formula, space group, system, theory, result, experimental value
Mn2FeGe(331) surface, "F-43m, no. 216", -, r2SCAN meta-GGA, E_surf 1.7 J/m², -
Ag3AsSe4, P21, no spin, r²SCAN+rVV10, formation enthalpy -0.1 eV/atom, -
TiW3(112) surface, "Immm, no. 71", -, r2SCAN meta-GGA, E_surf 3.1 J/m², -
TcFe6Si, Cmmm, (111) surface, r2SCAN meta-GGA, E_surf 2.5 J/m², -
Sc4PSe3, "Cmmm, no. 65", -, r2SCAN meta-GGA, calculated density 4.64 g/cm³; ΔE vs. competing phases 7 meV per atom; atomization energy per atom 5.23 eV/atom; electronic density of states at the Fermi level N(E_F) 0.47 per eV per atom, -
Sc3Bi2Se, "Fddd, no. 70", -, r2SCAN meta-GGA, transport spin polarization (negative if minority spins dominate) 0.00 %; minimum directional plasma frequency 2.87 eV; largest principal value of the plasma frequency tensor 3.18 eV; product of bulk resistivity and electron mean free path 25.1 10⁻¹⁶ Ω m²; resistivity–mean free path product along the most favorable axis 22.9 10⁻¹⁶ Ω m²; highest ρλ among the transport axes 28.8 10⁻¹⁶ Ω m², -
Lu2WO6, "P2/c, no. 13", -, phonons at Γ and the response to a field (r²SCAN), ε_s (AMSET input) 20.6; effective polar-mode energy E_po 64 meV, -
Ca2V3O8, "C2/m, no. 12", -, Boltzmann equation in r²SCAN, relative coherence contribution to the lattice thermal conductivity at room temperature (r2SCAN) 13.33 %; mean fractional phonon linewidth ⟨Γ/ω⟩ at room temperature from r²SCAN 4.2 %, -
LiAg3O2, "Ibam, no. 72", -, r2SCAN meta-GGA, theoretical band-gap energy 1.0 eV, -
CsHgTl, Pnma, -, r2SCAN meta-GGA, calculated density 7.78 g/cm³; ΔE vs. competing phases 30 meV per atom; atomization energy per atom 1.28 eV/atom; electronic density of states at the Fermi level N(E_F) 0.20 per eV per atom, -
NdAlO3, R-3c, -, Boltzmann equation in r²SCAN, "off-diagonal fraction κ_OD/κ_L at room temperature (BTE, r2SCAN) 7.65 %; ratio of maximum to minimum directional lattice thermal conductivity at room temperature from the Boltzmann transport equation with the r2SCAN functional 1.53; lowest directional κ_L at room temperature (r2SCAN, phonon BTE) 6.64 W/mK; mean fractional phonon linewidth ⟨Γ/ω⟩ at room temperature from r²SCAN 2.3 %; isotropic average of the lattice thermal conductivity at room temperature at the r2SCAN level 7.81 W/mK", thermal conductivity = 7.5 W/(m K) (295 K)
Zr5CSb3, P63/mcm, -, "phonons alone in PBEsol, at 300 K", electron mean free path λ (300 K) 2.3 nm, -